At the DFT-LDA level, Ta3W5 (Im-3m) shows a Poisson's ratio ν$_H$ in the Hill approximation of 0.322, a longitudinal sound speed in the polycrystalline material of 4.848 km s⁻¹, a transverse elastic wave velocity in the polycrystal of 2.485 km s⁻¹ and a Debye temperature (elastic) of 329.5 K. At the Stillinger-Weber (force field) level, CdHgZnTe$_3$ (#8) shows a bulk elastic modulus of 46 GPa. At the GGA-PBEsol level, Zn$_2$SbBr (#122) (remark: doubtful) shows a static k value of 15.8. At the PBEsol+D3(BJ) level, CuGa$_3$Bi$_2$Se$_2$ (#115) shows a V/N of 25.6 Å³ per atom. At the MS2 level, Co$_2$TaSi$_2$ (#139) (remark: doubtful: it includes the strain energy of another functional's geometry) shows an E$_f$ of -0.39 eV atom⁻¹. When CsAlF4 (P-62m) is measured, the volume is 16.12 Å³/atom (diffraction). According to r²SCAN+D4, CsAlF4 (P4/mmm) has a V/N of 14.9 Å³ per atom. At the G0W0+BSE level, TiSiO$_4$ (titanium orthosilicate) (#82) (-1.5% (001) biaxial strain) shows a binding energy E$_b$ of the lowest-energy direct exciton of 2.292 eV, a lowest bright exciton energy of 5.918 eV and a refractive index at λ = 589 nm from the Bethe–Salpeter equation of 1.603. According to r²SCAN, BeMgCd$_2$Te$_4$ (#111) (-0.8% (001) biaxial strain) has a length of lattice vector a of 6.272 Å, a length of lattice vector c of 6.335 Å, a calculated density of 5.120 g/cm³, a mean nearest-neighbor separation of 2.612 Å, a minimum first-shell distance around Te of 2.492 Å and a d$_{max}$ from Te to its first coordination shell of 2.826 Å. At the GGA-PBEsol level, ScZrP2 (R-3m) shows an average DOS within approximately ±0.2 eV of the Fermi level of 0.377 states/eV per atom, a Fermi-surface average of v$_F$ of 6.337 10⁵ m/s, a Hill-averaged shear modulus G$_H$ of 76.52 GPa, an E$_{Hill}$ of 190.6 GPa, an elastic tensor component C$_{11}$ of 223.2 GPa and an elastic tensor component C$_{12}$ of 61.65 GPa. According to r²SCAN-L, V$_3$Mo$_3$Au$_2$ (#155) (remark: doubtful) has an average DOS within approximately ±0.2 eV of the Fermi level of 1.031 states/eV per atom. According to optPBE-vdW, Sn$_2$Nb$_2$O$_7$ (#12) has a calculated lowest direct band-gap energy E$_{dir}$ of 2.262 eV. According to r²SCAN, CdSiN2 (I-42d) has an E$_f$ of -0.73 eV atom⁻¹.